DFT results

CdLu2S4 [Fd-3m] | GGA-PBE | computed energy band gap 1.13 eV [experiment: band gap = 2.5 eV (powder, 300 K, optical)]
ordered K0.5Na0.5InPo2 [P4/mcc] | HSE | computed energy band gap 0.94 eV
Zn4TlAs3 [Amm2] | r²SCAN+rVV10 | enthalpy of formation -0.15 eV per atom
BiNaS2 [R-3m] | GGA-PBE | computed direct band gap 1.62 eV [experiment: BiNaS2 (alloy, Fm-3m): band gap = 1.4 eV (nanostructure, optical absorption)]
Br6CsRb2Y [P21] | r²SCAN+rVV10 | ρ_calc 3.71 g cm⁻³ | E_hull (compound itself excluded from the hull) 24 meV per atom | atomization energy per atom 3.67 eV per atom
BaBiLi [Pnma] | r²SCAN+rVV10 | computed energy band gap 0.79 eV
B3IrTa2 [Cmcm] | GGA-PBE | ρ_calc 14.88 g cm⁻³ | E_hull (compound itself excluded from the hull) 44 meV per atom | atomization energy per atom 7.70 eV per atom | DOS at the Fermi level 0.42 per eV per atom
Ba2LiO6Pt [Fm-3m] | r²SCAN | net magnetic moment μ 0.00 μB per atom
As3CsK2Zn3 [Cm] | HSEsol | V/N 27.4 Å³/atom
Ni7Se6 [P-62m] | r²SCAN | ρ_calc 7.26 g cm⁻³ | E_hull (compound itself excluded from the hull) 128 meV per atom | atomization energy per atom 3.87 eV per atom | DOS at the Fermi level 0.21 per eV per atom
Al2FNbO5 [C2/m] | r²SCAN+D4 | computed energy band gap 3.78 eV
FrRaBiThO6 [P42/mmc] | r²SCAN | net magnetic moment μ 0.00 μB per atom
Ba2O6ReSc [Fm-3m] | GGA-PBE | V/N 13.8 Å³/atom
Mn4O26Pd9 [P2/m] | r²SCAN+U (remark: the magnetic order is undecided) | largest atom-resolved magnetic moment 2.75 Bohr magnetons | magnetisation μ0M 0.31 T
hexagonal Br3La [P63/m] | HSE | computed direct band gap 4.64 eV [experiment: band gap = 5.9 eV]
AsCsF7Sb [P21] | r²SCAN+D3 | V/N 18.9 Å³/atom
Be16Ge7Sc6 [P-6] | r²SCAN | computed energy band gap 0.00 eV
FeHO2 [Fdd2] | r²SCAN+U | max. AM spin splitting 0.41 eV | mean altermagnetic band splitting 0.084 eV | energy by which the lowest altermagnetic ordering is favored over its best non-AM competitor 67.5 meV per magnetic atom
GeK2O2S [C2/m] | HSE | computed energy band gap 4.27 eV
CLi3Mn3N2 [P4/nmm] | r²SCAN | largest atom-resolved magnetic moment 3.38 Bohr magnetons | magnetisation μ0M 0.00 T | modulus of the electron spin polarization P(EF) 0.0 % | FM stabilisation energy against the most favourable competing order -397 meV per magnetic atom
MnO2Rb [P21/m] | r²SCAN+U+rVV10 | ρ_calc 4.66 g cm⁻³
CaGePt [P213] | r²SCAN | enthalpy of formation -0.94 eV per atom
orthorhombic-I O2Zr | r²SCAN | V/N 11.3 Å³/atom [experiment: O2Zr (P21/c): volume = 11.74 Å³/atom (diffraction)]
Mg3CoO4 [Pm-3m] | r²SCAN+U | enthalpy of formation -2.60 eV per atom